DFT results

Li8HfO6 [R-3] (at 2.5 GPa) was studied in DFT (PBEsol), where its volume equals 8.5 Å³ per atom.

InGaAlN3 [Cmc21] was studied in DFT (PBEsol), where its volume equals 12.3 Å³ per atom.

Within DFT (PBEsol), Na4SrSe2I2 [P4/mmm] is found to have a volume of 34.9 Å³ per atom.

beta-cristobalite silicon(IV) oxide [Fd$\bar{3}$m, no. 227] (+2.4% axial strain in the [001] direction) was studied in Vashishta (force field), where its volume equals 17.4 Å³ per atom. Experimentally, unstrained SiO2 (Fd-3m) has a volume of 15.04 Å³/atom (diffraction).

HfZr$_{5}$Au$_{2}$Ag [Fmm2, no. 42] ((001) plane strained biaxially by +4.5%) was studied in DFT (PBEsol), where its volume equals 20.8 Å³ per atom.

Within DFT (PBEsol), WC-type NbN [P-6m2] (+3% biaxial strain in the (0001) plane) is found to have a volume of 11.2 Å³ per atom. In experiments on unstrained NbN (P-6m2), the volume is 10.44 Å³/atom (diffraction).

Within PBE+D3(BJ), indium mononitride [P$\bar{6}$m2, no. 187] is found to have a volume of 15.8 Å³ per atom. Experiment gives InN (P63mc) a volume of 15.39 Å³/atom (diffraction).

Within DFT (PBE), MoWRu$_{4}$Co$_{2}$ [P$\bar{6}$m2, no. 187] ((0001) plane strained biaxially by -1%) is found to have a volume of 13.6 Å³ per atom.

Within SevenNet-0 (machine-learned potential), CdZnS$_{2}$ [P3m1, no. 156] (P3m1 site ordering, fraction of unlike pairs = 38%) is found to have a volume of 23.1 Å³ per atom.

DyCoSi [Pnma] was studied in PET-OMat-S (machine-learned potential), where its volume equals 16.6 Å³ per atom. As measured, it has a volume of 16.86 Å³/atom (diffraction).

Within DFT (PBEsol), ZrO2 [Pca21] (-0.5% biaxial strain in the (001) plane) is found to have a volume of 11.1 Å³ per atom. Experimentally, unstrained ZrO2 (Pca21) has a volume of 11.28 Å³/atom (diffraction).

TiMoS$_{3}$ [P2$_{1}$/m, no. 11] ((001) plane strained biaxially by -2.25%) was studied in DFT (PBEsol), where its volume equals 15.6 Å³ per atom.